DFT results

PET-OMAD-S (machine-learned potential) gives Al2C3Zr5 (R-3m, #166) an average volume per atom of 16.1 Å^3/atom. PBE gives 2H-copper(I) gallium oxide (P63/mmc, #194) an average volume per atom of 11.4 Å^3/atom. When CuGaO2 (R-3m) is measured, the volume is 11.32 Å³/atom (diffraction). PBE predicts that body-centered cubic platinum has an average volume per atom of 15.9 Å^3/atom. In experiments on Pt (Fm-3m), the volume is 15.09 Å³/atom (diffraction). PBEsol gives ordered BaSi1.5Ge0.5 (C222, #21) an average volume per atom of 25.5 Å^3/atom. MACE-MPA-0+D3(BJ) (machine-learned potential) predicts that O2PbSnSr6 (P4/mmm, #123) ([100] axis strained uniaxially by +1%) has an average volume per atom of 26.9 Å^3/atom. PBE predicts that Ba2ZrTiO6 (P4mm) has an average volume per atom of 14.5 Å^3/atom. r2SCAN+rVV10 gives monoclinic InSe (C2/m) (+1.2% biaxial strain in the (001) plane) an average volume per atom of 26.7 Å^3/atom. PBEsol gives Ge2Ni3Pt2Si3 (P3m1, #156) (P = 12 GPa) an average volume per atom of 13.9 Å^3/atom. PBEsol predicts that As2IrKMn (I-4m2, #119) has an average volume per atom of 20.5 Å^3/atom. r2SCAN predicts that ordered Ge0.375Si0.625 (Amm2, #38) ([010] axis strained uniaxially by -1.6%) has an average volume per atom of 20.9 Å^3/atom. r2SCAN gives InPO4 (P3121) an average volume per atom of 13.7 Å^3/atom. When InPO4 (Cmcm) is measured, the volume is 11.75 Å³/atom (diffraction). PBEsol gives NbSi2Zr (Pmmm, #47) (P = 5 GPa) an average volume per atom of 15.9 Å^3/atom. PET-OMat-S (machine-learned potential) gives C14 Ru2Sc an average volume per atom of 16.4 Å^3/atom. r2SCAN+rVV10 gives chromium disilicide (I4/mmm, #139) an average volume per atom of 11.6 Å^3/atom. When CrSi2 (P6422) is measured, the volume is 12.02 Å³/atom (diffraction). PW91 gives nickeline (nickel monoarsenide) an average volume per atom of 14.8 Å^3/atom. As measured, NiAs (P63/mmc) has a volume of 14.07 Å³/atom (diffraction). rigid-ion Morse (force field) gives O6Sc2SrTi (R32, #155) an average volume per atom of 12.8 Å^3/atom. PBE predicts that ordered W0.5Mo0.5N (P-3m1, #164) (+2% biaxial strain parallel to (0001)) has an average volume per atom of 10.5 Å^3/atom. SevenNet-0 (machine-learned potential) predicts that GeIn2O7Sn (Cm, #8) has an average volume per atom of 14.4 Å^3/atom. PBEsol gives lithium hexafluoromanganate(IV) (P-3m1, #164) (-2% biaxial strain parallel to (0001)) an average volume per atom of 9.9 Å^3/atom. When unstrained Li2MnF6 (P-3m1) is measured, the volume is 10.44 Å³/atom (diffraction). PET-OMAD-S+D3(BJ) (machine-learned potential) predicts that elemental selenium (P3121, #152) (-2.25% biaxial strain parallel to (0001)) has an average volume per atom of 21.7 Å^3/atom. In experiments on unstrained Se (P3121), the volume is 26.10 Å³/atom (diffraction). LAK predicts that As2Mo2O (R-3m, #166) ([0001] axis strained uniaxially by +1.5%) has an average volume per atom of 21.1 Å^3/atom. LDA predicts that MoReS4 (P-6m2) has an average volume per atom of 16.6 Å^3/atom. PBE+D3(BJ) gives ClMoPZr (Pmm2, #25) an average volume per atom of 16.8 Å^3/atom. BLYP gives fluorite-type nickel disilicide (-1% biaxial strain parallel to (001)) an average volume per atom of 14.2 Å^3/atom. As measured, unstrained NiSi2 (Fm-3m) has a volume of 13.17 Å³/atom (diffraction).